Simulation summary

* MnCoSb4 in P2/m: MACE-MPA-0 (machine-learned potential) bulk modulus B 57 GPa
* WIrO4 in Cmmm: PET-MAD-S 1.6 (machine-learned potential) bulk modulus B 257 GPa
* YScIn2Al8N12 in Cm: PET-OMat-S (machine-learned potential) bulk modulus B 165 GPa
* NaYSeS in Cm: PBEsol bulk modulus B 44 GPa
* Mg10ZnCdO12 in P-1: SevenNet-0+D3(BJ) (machine-learned potential) bulk modulus B 147 GPa
* LaFeO3 in Pm-3m: r2SCAN (remark: doubtful) bulk modulus B 151 GPa; vs experiment: LaFeO3 (Pnma): bulk modulus = 172 GPa (high-pressure diffraction)
* WGeSi in I4mm: PBEsol bulk modulus B 212 GPa
* Mn3W in Fm-3m: SevenNet-0 (machine-learned potential) bulk modulus B 230 GPa
* Sb2STe2 in C2/m: PBE bulk modulus B 14 GPa
* CuPd3 in Pm-3m: PBE bulk modulus B 165 GPa
* rock-salt YN: LDA bulk modulus B 184 GPa
* NaLiNb2O6 in C2/c: PBEsol bulk modulus B 80 GPa